DFT results

3R-AlCuO2, Fe atom occupying a Cu lattice site, 25% Fe substitution by r²SCAN → lattice parameter a 2.840 angstrom, cell length c 17.06 angstrom, lattice volume change on a per-atom basis 0.341 %
InZr4MgC2 in P-6m2 by r²SCAN → lattice parameter a 3.346 angstrom, cell length c 15.49 angstrom
Mo2Y2O7 in Fd-3m by r²SCAN → lattice parameter a 10.27 angstrom [lab value: a = 10.23 Å (cubic pyrochlore, powder, diffraction refinement)]
CsCl-type InRh in Pm-3m, Ge atom occupying an In lattice site, 1 in every 16 substituted by r²SCAN → lattice parameter a 3.200 angstrom, mean dopant–neighbour distance over the 8 closest atoms 2.647 angstrom, lattice volume change on a per-atom basis -0.856 %
Cd3PCl3 in Pm, Al atom occupying a Cd lattice site (site 2 of 3), 1 in every 12 substituted by r²SCAN → lattice parameter a 6.986 angstrom, unit cell dimension b 4.401 angstrom, cell length c 7.039 angstrom, mean dopant–neighbour distance over the 4 closest atoms 2.231 angstrom, lattice volume change on a per-atom basis 2.351 %
La6Sb5Se in C2/m, K atom occupying a La lattice site (site 1 of 2), 1 in every 18 substituted by r²SCAN → lattice parameter a 7.985 angstrom, unit cell dimension b 13.82 angstrom, cell length c 7.976 angstrom, mean dopant–neighbour distance over the 6 closest atoms 3.376 angstrom, lattice volume change on a per-atom basis 1.155 %
MoZr4HfN6 in Pm by r²SCAN → lattice parameter a 3.121 angstrom, unit cell dimension b 5.525 angstrom, cell length c 8.227 angstrom
AlNi4V in C2/m by r²SCAN → lattice parameter a 8.438 angstrom, unit cell dimension b 2.593 angstrom, cell length c 6.695 angstrom, ρ_calc 7.724 g/cm³, ⟨d_NN⟩ 2.461 angstrom, mean interatomic distance between aluminum and its 12 nearest neighbouring atoms 2.514 angstrom
HgCu2GeS3Se in Cm by r²SCAN → lattice parameter a 7.899 angstrom, unit cell dimension b 7.884 angstrom, cell length c 6.595 angstrom, ρ_calc 5.770 g/cm³, ⟨d_NN⟩ 2.320 angstrom, mean interatomic distance between germanium and its 4 nearest neighbouring atoms 2.292 angstrom
Ag2CuAsSe4 in I-4, Sn substituting for As, 1 in 5 by r²SCAN → lattice parameter a 5.962 angstrom, cell length c 11.05 angstrom, mean dopant–neighbour distance over the 4 closest atoms 2.555 angstrom, lattice volume change on a per-atom basis 0.824 %
PdTi5 in Cmmm by r²SCAN → lattice parameter a 4.410 angstrom, unit cell dimension b 13.83 angstrom, cell length c 3.239 angstrom
AlMo2V3 in P4/mmm by r²SCAN → lattice parameter a 3.115 angstrom, cell length c 8.869 angstrom, ρ_calc 7.173 g/cm³, ⟨d_NN⟩ 2.623 angstrom, mean interatomic distance between molybdenum and its 8 nearest neighbouring atoms 2.640 angstrom
Y2Sc3AlN6 in C2, Mg substituting for Sc (site 2 of 3), 1 in 12 by r²SCAN → lattice parameter a 5.640 angstrom, unit cell dimension b 9.734 angstrom, cell length c 5.626 angstrom, mean dopant–neighbour distance over the 6 closest atoms 2.371 angstrom, lattice volume change on a per-atom basis 0.160 %
ilmenite NbLiO3, B atom occupying a Li lattice site, 12.5% B substitution by HSE → lattice parameter a 5.186 angstrom, cell length c 14.50 angstrom, mean dopant–neighbour distance over the 6 closest atoms 2.165 angstrom, lattice volume change on a per-atom basis 1.009 %
FeSb2 in Pnnm by GGA-PBEsol → lattice parameter a 5.774 angstrom, unit cell dimension b 6.429 angstrom, cell length c 3.119 angstrom, ρ_calc 8.588 g/cm³, ⟨d_NN⟩ 2.525 angstrom, shortest interatomic contact 2.525 angstrom [lab value: a = 5.828, b = 6.533, c = 3.196 Å (300 K, synchrotron powder diffraction, on the paper's own axes), density = 8.16 g/cm³ (loellingite, 298 K)]
MnAc2O2Se2 in P-1 by HSE → lattice parameter a 4.097 angstrom, unit cell dimension b 6.254 angstrom, cell length c 6.963 angstrom
Al3BP2As2 in Pmm2, Sn substituting for Al (next to 4 As), 1 in 12 by r²SCAN → lattice parameter a 3.761 angstrom, unit cell dimension b 3.827 angstrom, cell length c 10.90 angstrom, mean dopant–neighbour distance over the 4 closest atoms 2.564 angstrom, lattice volume change on a per-atom basis 1.455 %
hexagonal GaInO3 in P63/mmc, Ta atom occupying a Ga lattice site, 1 in every 6 substituted by r²SCAN → lattice parameter a 3.379 angstrom, cell length c 12.13 angstrom, lattice volume change on a per-atom basis 4.234 %
PdTa2Se6 in C2/m, Bi atom occupying a Se lattice site (site 2 of 3), 1 in every 18 substituted by r2SCAN+D3(BJ) → lattice parameter a 12.78 angstrom, unit cell dimension b 3.363 angstrom, cell length c 10.74 angstrom, mean dopant–neighbour distance over the 3 closest atoms 2.873 angstrom, lattice volume change on a per-atom basis 1.933 %
Zr6CN5 in C2/m by r²SCAN → lattice parameter a 5.644 angstrom, unit cell dimension b 9.779 angstrom, cell length c 5.650 angstrom, cell angle beta (conventional cell) 109.5 degrees
HfTa2Si2 in P4/mbm by r²SCAN → lattice parameter a 6.823 angstrom, cell length c 3.483 angstrom
SiP2, S atom occupying a P lattice site (site 2 of 4) in a sheet, 1 in every 32 substituted by r²SCAN → lattice parameter a 3.470 angstrom, unit cell dimension b 10.18 angstrom, geometric thickness (center to center of the outermost atoms) 5.606 angstrom, mean dopant–neighbour distance over the 3 closest atoms 2.263 angstrom, per-atom area change ΔA/A_0 -0.099 %
TiPt6Ga in P4/mmm, Fe substituting for Pt (next to 2 Ga, 8 Pt and 2 Ti), 1 in 24 by r²SCAN → lattice parameter a 3.909 angstrom, cell length c 7.818 angstrom, mean dopant–neighbour distance over the 12 closest atoms 2.735 angstrom, lattice volume change on a per-atom basis -0.400 %
MnCo2Sn in Fm-3m, Cd substituting for Sn, 12.5% Cd by GGA-PBEsol → lattice parameter a 5.892 angstrom, mean dopant–neighbour distance over the 8 closest atoms 2.579 angstrom, lattice volume change on a per-atom basis -0.412 %